HSE06+D3(BJ) run on C14H12N2O4 in P-1, No. 2 finished: theoretical minimum vertical band gap = 4.039 eV
HSE06 run on SnSSe in P63mc, No. 186 finished: theoretical band gap E_g = 1.39 eV [lab value: SnSSe (alloy, P-3m1): band gap 1.59 eV (nanostructure, diffuse reflectance)]
SevenNet-l3i5 (machine-learned potential) run on NbRhCu4 in F-43m, No. 216 finished: lowest optical phonon frequency at Γ (imaginary shown as negative) = 81.22 cm-1
SevenNet-l3i5 (machine-learned potential) run on Li2CdSiS2Se2 in Cc, No. 9 finished: average volume per atom = 22.9 A^3/atom
PBEsol+DMFT run on YCrPd6 in P4/mmm, No. 123 (remark: not the ground state) finished: largest persistent d-electron local moment in the paramagnet = 4.138 Bohr magnetons, largest instantaneous d-electron local moment = 4.260 Bohr magnetons
HSE06 run on Nb5MoRu4 in P4/mmm (remark: doubtful: it includes the strain energy of another functional's geometry) finished: formation energy from the elements = -0.34 eV atom⁻¹
RPA@r2SCAN run on MnO4 in P2/m, No. 10, no spin (remark: doubtful: it includes the strain energy of another functional's geometry) finished: energy relative to the FM-initialized state = 413.6 meV per Mn atom
PBEsol run on Ba3SrMg2Si4O14 in Cm, No. 8 finished: average volume per atom = 14.9 A^3/atom
PBEsol run on HfCr4Al3 in P4/mmm, No. 123 finished: lowest optical phonon frequency at Γ (imaginary shown as negative) = 97.73 cm-1
PET-OMAD-S+D3(BJ) (machine-learned potential) run on InAl4AsPSb3 in P1, P1 order with 80% unlike pairs finished: average volume per atom = 25.8 A^3/atom
PBEsol run on pyrochlore Y2V2O7 finished: density of states within about 0.4 eV of the Fermi energy = 0.478 states/eV per atom, spin polarisation of the electronic states near the Fermi level = 97.81 %, maximum atom-resolved spin moment = 1.005 Bohr magnetons
PET-OMat-S (machine-learned potential) run on Fe2CoPtNi2 in P4mm, No. 99 finished: stiffness matrix element C44 = 92.95 GPa, Hill-averaged Poisson ratio = 0.321, polycrystalline longitudinal elastic wave velocity v_l = 4.912 km s⁻¹, isotropic aggregate V_S = 2.522 km s⁻¹, Θ_D (elastic) = 366.7 K
rVV10+SOC run on CuGa2S4 in P-3m1, No. 164 finished: density of states within about 0.2 eV of the Fermi energy = 0.393 states/eV per atom
BEEF-vdW run on Pd6MnNiS8 in P2/m, +0.5% uniaxial strain along [100] finished: net magnetic moment μ = 0.23 μB per atom
LDA run on CaMn2Sb2 in P-3m1 (remark: not the ground state) finished: net magnetic moment μ = 1.41 μB per atom
HSE06 run on Pt2SnGeSe2 in P21, No. 4, -3% biaxial strain in the (001) plane finished: theoretical minimum vertical band gap = 1.390 eV, strain energy E_s = 33.50 meV per atom, mean in-plane stress (negative in compression) = -9.451 GPa
r2SCAN run on TaV2Ge2 in P4/mbm, No. 127 finished: density of states within about 0.2 eV of the Fermi energy = 0.757 states/eV per atom
PET-OMat-S (machine-learned potential) run on MnPtCo3Ni3 in Amm2, No. 38 finished: average volume per atom = 11.8 A^3/atom
r2SCAN run on CaAu4As2 in R-3m finished: average volume per atom = 20.1 A^3/atom
PET-OMat-S (machine-learned potential) run on PtCo4Ni3 in Pmm2, No. 25 finished: average volume per atom = 11.5 A^3/atom
PBEsol run on YZnGa in P63/mmc finished: unit-cell edge length a = 4.339 angstrom, c = 7.174 angstrom, calculated density = 6.361 g cm⁻³, ⟨d_NN⟩ = 2.697 angstrom, d_min(Ga–any atom) = 2.505 angstrom
LDA run on Nb3WCN2 in Imm2, No. 44 finished: density of states within about 0.2 eV of the Fermi energy = 0.366 states/eV per atom
GW (G0W0@HSE06) run on Ag2O3 in Fdd2 finished: theoretical minimum vertical band gap = 1.993 eV
PET-OMat-S (machine-learned potential) run on PtB in I4/mmm, No. 139 finished: average volume per atom = 14.0 A^3/atom [lab value: PtB (P63/mmc): volume 9.91 Å³/atom (diffraction)]
SevenNet-l3i5 (machine-learned potential) run on Fe7Ru in Fm-3m (remark: without LO-TO splitting) finished: highest-frequency Γ mode without LO–TO splitting = 244 cm-1
r2SCAN+D3(BJ) run on BiAsSe3 in R3m finished: theoretical minimum vertical band gap = 0.584 eV
PBEsol run on D022-TiNi3 finished: formation energy from the elements = -0.45 eV atom⁻¹ [lab value: TiNi3 (D024, P63/mmc): formation enthalpy -140 kJ/mol]
PBEsol run on HfV5Cr2 in I4/mmm, No. 139 (remark: without LO-TO splitting) finished: highest-frequency Γ mode without LO–TO splitting = 293 cm-1
PBE0 run on BaPdS2 in Cmcm finished: theoretical band gap E_g = 2.15 eV
PBEsol run on rock-salt BaO in Fm-3m finished: harmonic mean of the directional hole effective masses = 0.962 m₀
rVV10 run on C2H18CdN2O12S2 in P-1, No. 2, +1.6% biaxial strain in the (001) plane (remark: doubtful: the cell isn't fully relaxed) finished: electron effective mass m* = 0.81 m₀
PBEsol run on BaAlGeH in P3m1, No. 156, +1% uniaxial strain along [0001] finished: theoretical band gap E_g = 0.69 eV